How well do first-principles methods describe CsPrHgSe3 (Cmcm)?

Density: calculated: HSE06+D3 6.31 g/cm³; DFT (PBE) 5.68 g/cm³; HSEsol 6.09 g/cm³; r2SCAN+rVV10 6.06 g/cm³; r2SCAN meta-GGA 5.84 g/cm³ | expt.: 6.153 g/cm³ (orthorhombic, 153 K, calculated from X-ray cell)
Volume: calculated: DFT (PBE) 34.67 Å³/atom; HSEsol 32.34 Å³/atom; HSE06+D3 31.22 Å³/atom; r2SCAN meta-GGA 33.7 Å³/atom; r2SCAN+rVV10 32.5 Å³/atom | expt.: 31.99 Å³/atom (153 K, diffraction)